Simulation summary

Calculations on AlB2-type TiB2 (P6/mmm) with DFT (LDA) yield an elastic constant C33 of 495 GPa, an elastic constant C44 of 289 GPa and an elastic constant C66 of 313 GPa. Experiment gives TiB2 (P6/mmm) a C33 of 439.3 GPa (single crystal), a C44 of 250 GPa (hexagonal, single crystal, 298 K) and a C66 of 299 GPa (single crystal, 300 K, rectangular parallelepiped resonance).

With BLYP, we obtain for rutile MnF2 an elastic constant C33 of 147 GPa, an elastic constant C44 of 25.8 GPa and an elastic constant C66 of 59.8 GPa. In experiments on it, the C33 is 167.6 GPa (rutile, single crystal, resonance frequency), the C44 is 30.9 GPa (rutile, single crystal, resonance frequency) and the C66 is 72.08 GPa (rutile, single crystal, 300 K, ultrasonic velocity).

With vdW-DF-cx, we obtain for RbTiO(PO4) (Pna21) an elastic constant C33 of 164 GPa, an elastic constant C44 of 54.3 GPa and an elastic constant C66 of 44.7 GPa.

With optB88-vdW, we obtain for Gd3Ga5O12 (Ia-3d) an elastic constant C33 of 259 GPa, an elastic constant C44 of 81.7 GPa and an elastic constant C66 of 81.7 GPa. Experimentally, it has a C44 of 90.3 GPa (garnet, single crystal, 293 K, sample labelled [110]).

With optB88-vdW, we obtain for MnSiO3 clinopyroxene an elastic constant C33 of 237 GPa, an elastic constant C44 of 53.5 GPa and an elastic constant C66 of 40.3 GPa.

With DFT-r2SCAN, we obtain for LuMnO3 (P63cm) an elastic constant C33 of 363 GPa, an elastic constant C44 of 105 GPa and an elastic constant C66 of 57.9 GPa.

Calculations on β-GaS with rev-vdW-DF2 yield an elastic constant C33 of 35.9 GPa, an elastic constant C44 of 10.0 GPa and an elastic constant C66 of 40.6 GPa. As measured, GaS (P63/mmc) has a C33 of 38 GPa (Brillouin scattering by Polian et al.), a C44 of 9.8 GPa (Brillouin scattering by Polian et al.) and a C66 of 44.3 GPa (Brillouin scattering by Polian et al.).

With revPBE+D3, we obtain for Sr (Fm-3m) an elastic constant C33 of 14.0 GPa, an elastic constant C44 of 14.8 GPa and an elastic constant C66 of 14.8 GPa. In experiments on it, the C44 is 9.9 GPa (from measured phonon spectra).

Calculations on rock-salt CsH with DFT-HSE06 yield an elastic constant C33 of 22.9 GPa, an elastic constant C44 of 5.7 GPa and an elastic constant C66 of 5.7 GPa.

Calculations on MnAl2O4 spinel (Fd-3m) with DFT-r2SCAN yield an elastic constant C33 of 277 GPa, an elastic constant C44 of 106 GPa and an elastic constant C66 of 106 GPa. In the lab, it shows a C44 of 124.9 GPa (single crystal, Brillouin scattering).

With r2SCAN0, we obtain for zinc-blende CdS an elastic constant C33 of 77.2 GPa, an elastic constant C44 of 27.3 GPa and an elastic constant C66 of 27.3 GPa.

With DFT-r2SCAN, we obtain for NaCl an elastic constant C33 of 62.7 GPa, an elastic constant C44 of 14.5 GPa and an elastic constant C66 of 14.5 GPa. Experiment gives NaCl (Fm-3m) a C44 of 12.7 GPa (NaCl structure, 298 K, adiabatic) and a C66 of 12.8 GPa (single crystal).